DFT results

Compound; Symmetry; System; Method; Remark; Result; lab value
Bi2MgSe4; R-3m; -; r2SCAN+rVV10; -; volume per atom 26.7 A^3/atom; -
PbY2Te4; C2/m; (20-1) surface plane; r2SCAN+rVV10; -; surface energy σ 0.39 J m⁻²; -
Ba2NdSbO6; R-3; -; DFT-HSE06; 4f levels left out; "theoretical minimum direct band gap 5.91 eV; theoretical E_g^SOC 5.81 eV"; -
HfVO4; C2/m; -; Meep, on r2SCAN+U with the gap of HSE06; -; "wire-grid polarizer extinction ratio at 365 nm 1.6 dB; wire-grid transmission for the passed polarisation at 365 nm 92 %"; -
CaCu4P2; P21/c; -; DFT-r2SCAN; -; "density ρ 5.71 g/cm^3; energy above the convex hull of competing phases 34 meV atom⁻¹; cohesive energy per atom 3.97 eV/atom; total density of states (TDOS) at E_F 0.20 per eV per atom"; -
V5Ru2Os; I4/mmm; (104) surface; r2SCAN+rVV10; -; surface energy σ 3.57 J m⁻²; -
delafossite cuprous ferrite; -; double counting: following, bands: pbesol, kelvin: 600; PBEsol+DMFT at 600 K with no U on the anions, paramagnetic; -; "theoretical paramagnetic-phase band gap from dynamical mean-field theory 1.7 eV; DMFT long-time local moment along one axis in the paramagnetic state, maximum over sites 4.63 Bohr magnetons; highest DMFT-calculated instantaneous local moment along the quantization axis 4.67 Bohr magnetons"; CuFeO2 (R-3m): band gap 1.5 eV (p-type)
Mg3FeGe2O8; Pmc21; -; r2SCAN+U; -; ΔE_f -2.40 eV/atom; -
Mn2CoAl; F-43m; -; DFT-r2SCAN; -; compression modulus 106 GPa; -
titanium nitride; -; -; r2SCAN, Reuss's bound at 300 K; -; r2SCAN Reuss-averaged bulk modulus at room temperature 284.0 GPa; bulk modulus 292 GPa
Mg3Nb6O11; P-3m1; -; r2SCAN with independent particles and HSE06's gap; -; "spread of the absorption onset energy E_onset between polarisations 0.00 eV; high-frequency dielectric constant ε_∞ in the independent-particle approximation 7.71"; -
Mg2MnPd6; Pnma; -; DFT-r2SCAN; -; "density ρ 9.03 g/cm^3; energy above the convex hull of competing phases 4 meV atom⁻¹; cohesive energy per atom 4.01 eV/atom; total density of states (TDOS) at E_F 0.20 per eV per atom"; -
ordered HgSe0.75S0.25; Pmn21; (100) surface plane; r2SCAN+rVV10; perhaps lowered by a distortion; surface energy σ 0.29 J m⁻²; -
Mn6Si2B; P-62m; gap: HSE06, wavelength: 248, period: 100, width: 30, height: 150; an index that was given by hand; with an index that was given by hand; "wire-grid polarizer extinction ratio at 248 nm 24.6 dB; wire-grid transmission for the passed polarisation at 248 nm 46 %; index of refraction of the film at 248 nm 1.66; extinction coefficient k of the film at 248 nm 2.29"; -
Ba2LaO3; Immm; (105) surface plane; DFT-r2SCAN; -; electron work function 2.43 eV; -
Sc2GeS; I41/amd; -; DFT-r2SCAN; -; magnetic moment 0.00 μ_B/atom; -
Na2In2GeSe6; Cc; -; r2SCAN+rVV10; -; "min. optical phonon freq. 26 1/cm; maximum zone-center phonon frequency with LO-TO splitting 306 1/cm"; -
Sc2AlSi; Amm2; (111) surface plane; DFT-r2SCAN; -; surface energy σ 1.32 J m⁻²; -
Li4NiFe3(PO4)4; Pm; -; r2SCAN+U; -; "density ρ 3.67 g/cm^3; energy above the convex hull of competing phases 1 meV atom⁻¹"; -
Mg2Al2Se4S; P-3m1; -; rev-vdW-DF2; -; ΔE_f -1.10 eV/atom; -
Pb2PtO6; P42/mnm; (100) surface plane; DFT-r2SCAN; -; surface energy σ 1.16 J m⁻²; -
Zr3In; P4/mmm; (110) surface plane; r2SCAN+rVV10; -; surface energy σ 1.69 J m⁻²; -
MnV(P2O7)2; P1; -; r2SCAN+U; -; compression modulus 59 GPa; -
LaCuTeS; P21/c; -; r2SCAN+rVV10; -; "density ρ 6.44 g/cm^3; energy above the convex hull of competing phases -27 meV atom⁻¹; cohesive energy per atom 5.00 eV/atom"; -
LaAg2Si2; I4/mmm; -; DFT-r2SCAN; -; volume per atom 19.8 A^3/atom; volume 19.63 Å³/atom (diffraction)
AlGeO3; P-31m; -; DFT-r2SCAN; without LO-TO splitting; ω_max(Γ) 821 1/cm; -
YCuTe2; P2/m; -; r2SCAN+rVV10; -; κ_L along the highest-κ direction at room temperature (r2SCAN, BTE) 3.00 W/m·K; -
C15 LaNi2; -; -; DFT-PBEsol; -; "electron-phonon resistivity at room temperature along the direction of highest conductivity 29.83 μΩ cm; resistivity anisotropy ρ_max/ρ_min 1.00; electron-phonon resistivity at 77 K in the Ziman approximation 5.92 μΩ cm; phonon-limited TCR at room temperature 0.348 % per K; Drude relaxation time at room temperature 12.0 fs; Drude plasma frequency ω_p from PBEsol 3.69 eV"; -
Ca3Ga2Sn2SiO12; I41/acd; (101) surface; DFT-r2SCAN; may be polar; surface energy σ 1.92 J m⁻²; -
Tb3AlS6; Cmc21; -; r2SCAN+rVV10; -; ΔE_f -2.16 eV/atom; -
Mg2CdZn2Te5; C2; -; DFT-r2SCAN; -; ΔE_f -0.75 eV/atom; -
ZnHf4N3; P63/mmc; -; DFT-r2SCAN; -; "rms electron velocity at the Fermi level 4.01 10⁵ m/s; plasma energy along the a direction 3.39 eV; b-axis plasma frequency 3.39 eV; plasma frequency for light polarized along c 3.09 eV"; -